We ran BLYP on tetragonal LaAgOSe [I4₁md] (under 4 GPa) and found that its computed Eg is 0.63 eV.
We ran r²SCAN on trigonal In₂Ga₃AuBi₆ [P3m1] and found that its average DOS within approximately ±0.4 eV of the Fermi level is 0.284 states/eV per atom.
We ran GGA-PBE on rhombohedral Li₂BiNbO₆ [R3] ((101̄0) in-plane biaxial strain of -1%) and found that its cell volume per atom is 11.3 Å³ per atom.
We ran GGA-PBEsol on 2H delafossite copper(I) aluminate and found that its lowest optical phonon frequency at Γ (imaginary shown as negative) is 72.42 cm^-1, its average ε∞ is 5.652, its orientationally averaged refractive index in the long-wavelength limit is 2.377 and its optical birefringence (extraordinary minus ordinary) is -0.348. Experiment gives CuAlO2 (R-3m) an electronic permittivity of 5.1 (single crystal, in the basal plane, fit to refractive-index dispersion from interference fringes).
We ran PBE0@PBE on monoclinic Mg₃CdZn₂O₆ [Cm] ((001) in-plane biaxial strain of +1%) and found that its computed Eg is 3.63 eV.
When hexagonal SmCo₂Al₃ [P6/mmm] ((0001) in-plane biaxial strain of +0.5%) is calculated with SevenNet-l3i5 (machine-learned potential), the E_strain is 0.448 meV per atom and the average in-plane stress (tensile positive) is 0.878 GPa.
When hexagonal ordered Ta₀.₅Nb₀.₅N [P6̄m2] ((112̄0) in-plane biaxial strain of +2%) is calculated with GGA-PBE, the cell volume per atom is 11.0 Å³ per atom.
When monoclinic GeSi₂O₆ [C2] ((001) in-plane biaxial strain of +3%) is calculated with GGA-PBE, the cell volume per atom is 14.4 Å³ per atom.
When zinc-blende ZnS [F4̄3m] is calculated with revPBE (remark: doubtful: it includes the strain energy of another functional's geometry), the ΔEf is -0.78 eV per atom. In experiments on it, the formation enthalpy is -1.06 eV/atom (zincblende, 298 K).
We ran PBE+U on cubic Eu₃Au₃Sb₄ [I4̄3d] and found that its ΔEf is -0.70 eV per atom.
We ran GGA-PBEsol on KTaO3 [Pm-3m] and found that its cell volume per atom is 12.7 Å³ per atom. Experimentally, it has a volume of 12.69 Å³/atom (298 K, diffraction).
When cubic perovskite BZO ((001) in-plane biaxial strain of +3%) is calculated with GGA-PBE (remark: doubtful), the hole effective mass mh* harmonically averaged over directions is 1.287 m_e.
When rhombohedral Li₂MnTa₃O₈ [R3m] (+3% strain applied along the [0001] axis) is calculated with GGA-PBE, the computed Eg is 0.00 eV.
We ran r²SCAN on orthorhombic W₂TiVO₈ [Pmmm] (+3.6% shear deformation between [010] and [001]) and found that its average DOS within approximately ±0.4 eV of the Fermi level is 0.623 states/eV per atom and its E_strain is 6.565 meV per atom.
We ran GGA-PBEsol on TiIrSi [Pnma] (+1.2% uniaxial strain along [010]) and found that its cell volume per atom is 14.4 Å³ per atom.
When TiCrN2 [R-3m] is calculated with GGA-PBEsol, the magnetization M is 0.51 μB per atom.
When rhombohedral HfNbCN [R3m] is calculated with revTPSS (remark: doubtful: it includes the strain energy of another functional's geometry), the ΔEf is -1.25 eV per atom.
When Ca4BiI5 [I4/mmm] is calculated with HSE06@PBE, the computed Eg is 2.55 eV.
When SrSnO3 [Imma] is calculated with HSE06@PBE, the computed Eg is 2.97 eV. Experiment gives SrSnO3 (orthorhombic, Pnma) an optical gap of 3.88 eV (powder, UV-Vis reflectance).
We ran GW (G0W0@PBE) on marcasite-type osmium diantimonide and found that its computed Eg is 0.77 eV. Experimentally, OsSb2 (Pnnm) has a band gap of 0.21 eV (powder, 298 K, diffuse reflectance).
When Ge2Sc2Te5 [P-3m1] is calculated with rev-vdW-DF2, the cell volume per atom is 28.5 Å³ per atom.
We ran GGA-PBE on trigonal In₃NPAs [P3m1] (+1.5% strain applied along the [0001] axis) and found that its lattice parameter a is 4.025 Å, its c-axis lattice parameter is 10.21 Å, its volumetric mass density is 5.380 g/cm^3, its average distance from each atom to its closest neighbor is 2.402 Å, its minimum first-shell distance around N is 2.183 Å and its longest N–neighbour distance in the first coordination sphere is 2.395 Å.
When trigonal La₂YAl₃O₉ [P3̄m1] (+1.6% strain applied along the [112̄0] axis) is calculated with r²SCAN, the average strain perpendicular to the loading direction is -0.329 %.
We ran GGA-PBE on tetragonal Ti₂MnRu [P4/mmm] and found that its average DOS within approximately ±0.2 eV of the Fermi level is 0.627 states/eV per atom, its average electron speed at the Fermi level is 4.169 10⁵ m/s, its spin polarization P close to the Fermi level is -43.62 %, its Hill shear modulus is 86.24 GPa, its VRH Young's modulus is 224.8 GPa and its elastic stiffness constant C11 is 351.7 GPa.
When trigonal Cd₂ZnSe₃ [P3m1] is calculated with GGA-PBEsol, the incompressibility is 55 GPa.
When orthorhombic Nb₄CN₃ [Cmmm] is calculated with MACE-MPA-0 (machine-learned potential), the lowest optical phonon frequency at Γ (imaginary shown as negative) is -59.86 cm^-1.
We ran GGA-PBEsol on monoclinic ordered Sn₀.₂₅Si₀.₂₅Ge₀.₅ [Pm] (+2% strain applied along the [001] axis) and found that its lattice parameter a is 7.123 Å, its unit cell dimension b is 4.102 Å, its c-axis lattice parameter is 10.26 Å, its volumetric mass density is 4.854 g/cm^3, its average distance from each atom to its closest neighbor is 2.471 Å and its minimum first-shell distance around Sn is 2.603 Å.
We ran GFN1-xTB (tight binding) on cubic Ti₃GaN₄ [Pm3̄m] and found that its cell volume per atom is 8.7 Å³ per atom.
When antiperovskite Co3SnC [Pm-3m] (-2.4% biaxial strain in the (001) plane) is calculated with GGA-PBE, the cell volume per atom is 11.0 Å³ per atom.
We ran GGA-PBE on tetragonal Pb₂ZrRuO₆ [P4/mmm] and found that its lowest optical phonon frequency at Γ (imaginary shown as negative) is -107.7 cm^-1.
When CdZrCSe [P3m1] (+2% uniaxial strain along [0001]) is calculated with GGA-PBE, the lowest optical phonon frequency at Γ (imaginary shown as negative) is 72.07 cm^-1.
We ran PBE+D3(BJ) on rhombohedral indium monoselenide and found that its Hill shear modulus is 14.96 GPa, its VRH Young's modulus is 37.91 GPa, its elastic stiffness constant C11 is 63.98 GPa, its elastic stiffness constant C12 is 20.56 GPa and its elastic stiffness constant C13 is 13.49 GPa.